Calculated properties

We ran GGA-PBE on K$_4$LiGaF$_8$ (C2/m) and found that its mean atomic volume is 15.9 A^3/atom.
When ordered Ge$_{0.25}$Si$_{0.75}$O$_2$ (C2) (-1.6% uniaxial deformation along [010]) is calculated with GGA-PBEsol, the mean atomic volume is 14.3 A^3/atom.
We ran GGA-PBE on Rb4VS4 (P-43m) and found that its mean atomic volume is 33.5 A^3/atom.
We ran PBE+D3(BJ) on In2GaP2As (P3m1) and found that its mean atomic volume is 24.9 A^3/atom.
When thortveitite-type Cd2As2O7 (C2/m) is calculated with GGA-PBE, the mean atomic volume is 14.5 A^3/atom. In the lab, it shows a volume of 13.55 Å³/atom (293 K, diffraction).
We ran r²SCAN on CdGa$_2$O$_4$ (I$\bar{4}$) and found that its mean atomic volume is 14.3 A^3/atom.
When fluorite-type SiO$_2$ is calculated with GGA-PBE, the mean atomic volume is 8.1 A^3/atom. Measurements on SiO2 (P3221) find a volume of 12.58 Å³/atom (298 K, diffraction).
When Sr$_2$N (R$\bar{3}$m) (+0.5% uniaxial deformation along [0001]) is calculated with r²SCAN, the mean atomic volume is 30.0 A^3/atom.
When TiO$_2$ (P4$_2$/nmc) is calculated with SevenNet-l3i5 (machine-learned potential), the mean atomic volume is 10.2 A^3/atom. Measurements on TiO2 (P42/mnm) find a volume of 10.39 Å³/atom (diffraction).
When hcp Co (P6$_3$/mmc) is calculated with EAM (force field), the mean atomic volume is 11.1 A^3/atom. When it is measured, the volume is 11.08 Å³/atom (diffraction).
When Al$_2$GaPAs$_2$ (Immm) (2 GPa) is calculated with GGA-PBEsol, the mean atomic volume is 17.3 A^3/atom.
We ran DFT-LDA on RbAgF$_3$ (Pm$\bar{3}$m) (+0.5% uniaxial deformation along [111]) and found that its mean atomic volume is 15.4 A^3/atom. Measurements on unstrained RbAgF3 (I4/mcm) find a volume of 16.94 Å³/atom (diffraction).
We ran SCAN on Ru (Fm-3m) and found that its mean atomic volume is 13.4 A^3/atom. Experiment gives Ru (P63/mmc) a volume of 13.57 Å³/atom (diffraction).
We ran PET-OMat-S+D3(BJ) (machine-learned potential) on ordered Mg$_{0.25}$Zn$_{0.75}$O (Pmm2) (+1.6% uniaxial deformation along [100]) and found that its mean atomic volume is 12.1 A^3/atom.
We ran PET-OMat-S (machine-learned potential) on ordered PbS$_{0.75}$Se$_{0.25}$ (R$\bar{3}$m) and found that its mean atomic volume is 27.8 A^3/atom.
When Sc$_5$FeSb$_9$ (P4/n) is calculated with GGA-PBE, the mean atomic volume is 23.9 A^3/atom.
When AlIn3SbAs3 (R3m) is calculated with GGA-PBEsol, the mean atomic volume is 28.3 A^3/atom.
When TaVO$_4$ (Cmmm) is calculated with PET-OMat-S (machine-learned potential), the mean atomic volume is 11.5 A^3/atom.
When ordered Mg$_{0.5}$Zn$_{0.5}$O (R$\bar{3}$m) (-0.8% uniaxial deformation along [1$\bar{1}$00]) is calculated with GGA-PBEsol, the mean atomic volume is 9.5 A^3/atom.
When PbMg3S4 (R3m) (at 4.5 GPa) is calculated with GGA-PBEsol, the mean atomic volume is 23.2 A^3/atom.
When CsSnI$_2$Br perovskite (P4/mmm) (P4/mmm ordered phase) is calculated with r²SCAN, the mean atomic volume is 45.3 A^3/atom.
We ran PBEsol+D3 on 4H-SiC and found that its mean atomic volume is 10.3 A^3/atom. As measured, SiC (R3m) has a volume of 10.35 Å³/atom (diffraction).
We ran DFT-LDA on ZrGe3O8 (Cmmm) and found that its mean atomic volume is 10.0 A^3/atom.
When Pb$_3$STe$_2$ (I4/mmm) (biaxially strained by +1.6% in the (001) plane) is calculated with r²SCAN, the mean atomic volume is 33.2 A^3/atom.
We ran PET-OMat-S (machine-learned potential) on BeHg$_3$O$_4$ (I$\bar{4}$2m) and found that its mean atomic volume is 14.6 A^3/atom.
When InNa$_3$O$_2$ (Pmmm) is calculated with r²SCAN, the mean atomic volume is 17.0 A^3/atom.
We ran SCAN on ordered Ga$_{0.5}$Al$_{0.5}$As$_{0.5}$Sb$_{0.5}$ (P3m1) and found that its mean atomic volume is 26.1 A^3/atom.
We ran GGA-PBEsol on BaTi$_2$Sb$_2$S (P4/mmm) (-0.8% uniaxial deformation along [001]) and found that its mean atomic volume is 23.5 A^3/atom.
When NbNBr (Pmn21) (+1% uniaxial strain along [100]) is calculated with rev-vdW-DF2, the mean atomic volume is 21.5 A^3/atom.
When spinel CoFe2O4 (Fd-3m) is calculated with rigid-ion Morse (force field), the mean atomic volume is 10.3 A^3/atom.
When ordered BaZr$_{0.5}$Ti$_{0.5}$O$_3$ (Pmm2) is calculated with r2SCAN+D3(BJ)-ATM, the mean atomic volume is 13.9 A^3/atom.
When β-Ge3N4 (P63/m) (-3% biaxial strain in the (0001) plane) is calculated with GGA-PBEsol, the mean atomic volume is 12.0 A^3/atom.